Calculations on the 151Eu Mössbauer spectrum of EuMoO4Br in P-1 with DFT-r2SCAN yield a site-averaged isomer shift δ_IS (rel. to EuF3) of -1.1 mm/s.

Calculations on Tl3Ce2NpSe6 in C2/m with r²SCAN+rVV10 yield an E_f of -1.5 eV atom⁻¹.

Calculations on Dy2Zn(SO4)2(TeO3)2 in P-1, triclinic with DFT-r2SCAN yield a distance between the nearest sulfur and oxygen atoms of 1.47 Å, a distance between the nearest tellurium and oxygen atoms of 1.88 Å, a distance between the nearest zinc and oxygen atoms of 2.02 Å and a distance between the nearest dysprosium and oxygen atoms of 2.25 Å.

Calculations on Ta6AlGe in Pm-3, cubic with DFT-r2SCAN yield a per-atom electron population of the occupied Ta(5d) states of 4.1, a tantalum 5d band centre (filled states only, Fermi level at zero) of -2.02 eV, a per-atom electron population of the occupied Al(3p) states of 2.4, an aluminum 3p band centre (filled states only, Fermi level at zero) of -2.86 eV, a per-atom electron population of the occupied Ge(4s) states of 1.3 and a germanium 4s band centre (filled states only, Fermi level at zero) of -9.57 eV.

Calculations on Mg2Pd4AuSb in R-3m, rhombohedral with DFT-r2SCAN yield an optical reflectivity R at 450 nm of 45 %, an optical reflectivity R at 550 nm of 45 %, an optical reflectivity R at 633 nm of 53 % and an optical reflectivity R at 650 nm of 56 %.

Calculations on KLi2NbSe4 in I-42m, tetragonal with r²SCAN+rVV10 yield an energy above the convex hull of 47 meV per atom, a cohesive energy per atom of 3.90 eV atom⁻¹ and a density of 3.61 g cm⁻³.

Calculations on tetragonal potassium hexachlororhenate in P4/mnc, tetragonal with r²SCAN+rVV10 yield a cell volume per atom of 26 Å^3/atom. In experiments on K2ReCl6 (Fm-3m), the volume is 26.64 Å³/atom (diffraction).

With r²SCAN+rVV10, we obtain for AlH4 in P-31m, trigonal a mean Bader effective charge Q_B of Al of 2.40 e and a mean Bader effective charge Q_B of H of -0.60 e.